First-principles data

## KH2PO4 [Fdd2]
HSE06 hybrid DFT results
theoretical E<sub>gap</sub>: 7.56 eV
measured: KH2PO4 (tetragonal paraelectric, I-42d): band gap = 7.6 eV

## Ga1 Pd5 Sb1 [P4/mmm]
a learned potential, harmonic, on a structure that the potential relaxed and DFT didn't results
MLIP-predicted lowest ω<sub>opt</sub>(Γ) (< 0 if imaginary): 93 cm^-1
highest Γ-point phonon frequency without LO-TO splitting (machine-learning potential): 238 cm^-1
minimum phonon frequency over cell-doubling q-points with a machine-learned interatomic potential (negative values denote imaginary frequencies): -36 cm^-1
imaginary soft-mode frequency from an ML potential (most negative value, 0 if none): -36 cm^-1
MLIP maximum phonon frequency: 274 cm^-1

## Al1 Au1 Se4 Zn2 [I-4]
HSE06 hybrid DFT results
theoretical E<sub>g</sub>^dir: 1.60 eV

## Bi1 F1 Te1 [R-3m]
rev-vdW-DF2 results
crystallographic density D<sub>x</sub>: 7.41 g/cm3
energy relative to the most stable decomposition products: 64 meV atom⁻¹

## Ca1 Ir1 Rh1 [Imma]
DFT (PBEsol) results
electrical resistivity of a square nanowire 8 nm wide at 300 K: 83.4 micro-ohm cm

## ZrCu [Pm-3m]
r2SCAN meta-GGA results
atomic volume: 17.4 Å³ per atom

## HoAgSb2 [P4/nmm]
DFT (PBEsol) results
remark: 4f moments left out
net magnetic moment μ: 0.00 μB/atom
measured: saturation moment per atom = 2.175 μB (in a saturating field, in the basal plane, 2 K, magnetisation)

## In1 Pr1 Sn2 [P4/mmm]
r2SCAN meta-GGA results
crystallographic density D<sub>x</sub>: 7.60 g/cm3
energy relative to the most stable decomposition products: 5 meV atom⁻¹
DOS(E<sub>F</sub>): 0.40 per eV per atom

## Cs2Na3(CN2)2(N3) [Fmm2]
PBEsol, of the electrons alone, at long wavelengths results
optical refractive index: 1.755
optical birefringence: 0.053

## Ca1 Mg1 Si1 [Pnma]
G0W0 from r2SCAN (without spin-orbit coupling, for such light atoms) results
smallest direct bandgap in single-shot GW (G₀W₀) with spin–orbit effects: 0.57 eV
theoretical ΔE<sub>g</sub> (direct minus fundamental, SOC-corrected G0W0): 0.07 eV

## B14 Rh2 Y3 [P2/m]
r2SCAN meta-GGA results
atomic volume: 10.1 Å³ per atom

## B2 Be1 S4 [P4<sub>2</sub>/m]
r2SCAN meta-GGA results
ΔH<sub>f</sub>: -0.56 eV/atom